| formula | space group | method | compression modulus [GPa] | experiment |
|---|---|---|---|---|
| ZrTi5O6 | P-62m | PBEsol | 230 | - |
| TaNb2V3Mn6 | Cmmm | MACE-MPA-0 (machine-learned potential) | 239 | - |
| Sc4C2SSe | P-6m2 | PBEsol | 130 | - |
| Cr3MnGa2 | P4mm | MACE-MPA-0 (machine-learned potential) | 132 | - |
| orthorhombic MgZnSn2O6 | Imm2 | MACE-MPA-0 (machine-learned potential) | 68 | - |
| triclinic Mn3V2O8 | P-1 | PBEsol | 63 | Mn3V2O8 (Cmce): bulk modulus = 116 GPa (high-pressure XRD to 12 GPa) |
| monoclinic Cu2SbAsS8 | C2 | HSE06+D3(BJ) | 21 | - |
| Y2ScInN4 | Pmmm | PET-MAD-S 1.6 (machine-learned potential) | 171 | - |
| rhombohedral NbBSe | R-3m | rVV10 | 76 | - |
| tetragonal MgY2ZrN4 | I-42m | PBEsol | 119 | - |
| trigonal AlAsGeSe | P3m1 | rVV10 | 33 | - |
| orthorhombic InAl3P2Bi2 | Amm2 | PET-OMat-S (machine-learned potential) | 50 | - |
| monoclinic SrZnP | C2/m | PET-OMat-S (machine-learned potential) | 48 | - |
| orthorhombic AgInGa | Ima2 | PBEsol | 72 | - |
| tetragonal YCuIn3 | I4mm | PBEsol | 75 | - |
| SrNi2In2 | I4/mmm | HSE06 | 69 | - |
| cubic TiZn6Rh | Fm-3m | PBEsol | 128 | - |
| monoclinic CdZn2SeTeS | Cm | HSE06 | 55 | - |
| tetragonal SrAgSeCl | P4/nmm | PBEsol | 45 | - |
| PtAuAg2 | P4mm | MACE-MPA-0 (machine-learned potential) | 120 | - |
| orthorhombic In5N2P2As | Imm2 | MACE-MPA-0 (machine-learned potential) | 77 | - |
| tetragonal Sc2WMo | P4mm | PET-OMat-S (machine-learned potential) | 95 | - |
| orthorhombic PtAg5 | Cmmm | PBEsol | 141 | - |
| tetragonal Zr2Si2SeS | P4mm | r2SCAN | 96 | - |
| trigonal AgTlGeBr6 | P312 | HSE06 | 14 | - |
| Sc3Hf2ZrP6 | C2/m | PBEsol | 126 | - |
| rhombohedral Ca2AuO2Br | R-3m | SevenNet-0 (machine-learned potential) | 58 | - |
| tetragonal LaRhAl4Si2 | P4/mmm | PET-OMat-S (machine-learned potential) | 95 | - |
| tetragonal FeRh2In | P4/mmm | N12 | 182 | - |
| trigonal CsPbInCl6 | P312 | MACE-MPA-0 (machine-learned potential) | 9 | - |
| tetragonal YScAs2O8 | I-4m2 | HISS | 156 | - |
| tetragonal GeSi2 | I-4m2 | PBEsol | 86 | - |